C12H7Cl3 (P-1): calculated and measured properties

### Volume
| source | value | notes |
|---|---|---|
| r2SCAN+rVV10 | 11.67 Å³/atom | calculated |
| measured | 12.06 Å³/atom | 90 K, diffraction |